r2SCAN predicts that FePdCo2 (I4/mmm) (+2.4% biaxial strain in the (001) plane, other dimensions held) has a calculated band gap of 0.00 eV.
PBE predicts that B2 MnAu (Pm-3m, No. 221) (-1.5% biaxial strain in the (111) plane) has a density of states within about 0.4 eV of the Fermi level of 0.585 states/eV per atom, a largest spin moment on one atom of 3.757 μB, an energy relative to the unstrained cell of 6.085 meV/atom and a mean in-plane stress, positive in tension of -3.956 GPa. Experimentally, unstrained MnAu (phase not stated) has an ordered moment of 4.6 μB (for Mn, neutron diffraction).
LDA gives NiAs-type chromium monoantimonide (at 10 GPa) a volume of 17.1 Å³/atom. Experiment gives CrSb (P63/mmc) at ambient pressure a volume of 19.88 Å³/atom (diffraction).
PBE0@PBE gives LaAlO3 (I4/mcm) (+1% biaxial strain in the (001) plane) a calculated band gap of 6.08 eV. In experiments on unstrained LaAlO3 (R-3c), the band gap is 5.6 eV (single crystal, optical measurement).
PBEsol predicts that NbNiGe<sub>2</sub>Si<sub>2</sub> (C2, No. 5) (at 20 GPa) has a lattice constant a of 4.529 Å, a lattice constant b of 7.865 Å, a lattice constant c of 4.863 Å, a density of 7.524 g/cm³, a mean distance to the nearest neighbour of 2.541 Å and a shortest distance from Ge to its first shell of neighbours of 2.546 Å.
rigid-ion Morse (force field) gives cubic ZrO2 (Fm-3m) (at 8 GPa) a volume of 10.7 Å³/atom. Measurements on ZrO2 (Fm-3m) at ambient pressure find a volume of 11.34 Å³/atom (diffraction).
PBEsol gives delta′-dititanium nitride (I4<sub>1</sub>/amd, No. 141) (-1% biaxial strain in the (100) plane) a volume of 12.2 Å³/atom. As measured, unstrained Ti2N (I41/amd) has a volume of 12.58 Å³/atom (diffraction).
rev-vdW-DF2 gives YAlB<sub>2</sub>N<sub>4</sub> (P3m1, No. 156) a density of 4.272 g/cm³, a mean distance to the nearest neighbour of 1.751 Å, a lattice constant a of 2.904 Å, a lattice constant c of 10.30 Å and a mean distance from the Y site to its 3 nearest neighbours of 2.103 Å.
PBEsol gives Mg<sub>3</sub>HgSeTe<sub>3</sub> (R3m, No. 160) a mean electron effective mass of 0.10 m_e.
PBEsol gives In<sub>5</sub>GaN<sub>6</sub> (Cm, No. 8) (remark: doubtful: the gap is so narrow that the bands may be crossed or inverted) a calculated smallest direct gap of 0.117 eV.
PET-OMat-S (machine-learned potential) gives GaAlN2 (R3m) a shear modulus (Hill average) of 114.9 GPa, a Young's modulus (Hill average) of 284.1 GPa, an elastic constant C11 of 365.3 GPa, an elastic constant C12 of 103.0 GPa, an elastic constant C13 of 71.83 GPa and an elastic constant C33 of 394.9 GPa.
PBEsol gives cubic potassium tantalum oxide (+1.6% biaxial strain in the (111) plane) (remark: doubtful) a lowest optical phonon at the zone centre (negative if imaginary) of -49.25 cm⁻¹.
PBE gives NbO (Pm-3m) a volume of 12.6 Å³/atom. Experimentally, it has a volume of 12.44 Å³/atom (diffraction).
PBE+D3(BJ) gives BiTaBr<sub>8</sub> (P2/m, No. 10) (remark: doubtful) a hole mass (harmonic mean over directions) of 0.890 m_e.
PBE gives high-temperature hexagonal CsCuCl3 (P63/mmc) a lattice constant a of 7.343 Å, a lattice constant c of 6.038 Å, a density of 3.567 g/cm³, a mean distance to the nearest neighbour of 2.701 Å, a shortest distance from Cl to its first shell of neighbours of 2.457 Å and a longest distance from Cl to its first shell of neighbours of 2.457 Å. Experimentally, it has a = 7.212, c = 6.141 Å (α, single crystal, 430 K, X-ray diffraction).
PET-OMat-S (machine-learned potential) predicts that W<sub>5</sub>Ge<sub>3</sub> (P6<sub>3</sub>/mcm, No. 193) has a formation energy of 0.33 eV/atom.
HSE06@PBE predicts that a sheet of ZnHgBr4 has an ionization energy of 7.49 eV.
PET-OMat-S (machine-learned potential) predicts that ordered Cd<sub>0.5</sub>Hg<sub>0.5</sub>Se (P3m1, No. 156) has a volume of 30.4 Å³/atom.
PBEsol gives FeGe<sub>2</sub> (iron digermanide) (Fmmm, No. 69) (+2% biaxial strain in the (001) plane, other dimensions held) a mean distance to the nearest neighbour of 2.516 Å, a shortest distance from Ge to its first shell of neighbours of 2.553 Å and a longest distance from Ge to its first shell of neighbours of 3.176 Å.
PBEsol predicts that SbNbO<sub>4</sub> (P-1, No. 2) (remark: doubtful: it relaxed to a cell whose proportions differ from the given one's by over 8%) has a lowest optical phonon at the zone centre (negative if imaginary) of 51.39 cm⁻¹, a mean electronic relative permittivity of 6.168 and a long-wavelength refractive index (mean over directions) of 2.483. When SbNbO4 (stibiocolumbite, Pna21) is measured, the refractive index is 2.3977 (at 589 nm, least principal value, natural mineral, may contain Ta).
GFN1-xTB (tight binding) predicts that InGa<sub>2</sub>P<sub>2</sub>As (P3m1, No. 156) (at 4 GPa) has a lowest optical phonon at the zone centre (negative if imaginary) of 29.19 cm⁻¹.
vdW-DF-C09 gives La2CoSnO6 (P4/mmm) (at 9 GPa) (remark: doubtful) a largest spin moment on one atom of 0.480 μB.
PBE predicts that a two-dimensional (2D) nanosheet of ordered MoS<sub>1.5</sub>Se<sub>0.5</sub> (+2% biaxial strain in its plane) has a mean electron effective mass of 0.44 m_e.
PBEsol predicts that RuNi (P4/mmm, No. 123) (-1.5% uniaxial strain along [100]) (remark: without LO-TO splitting) has a highest zone-center phonon frequency of 244 cm-1.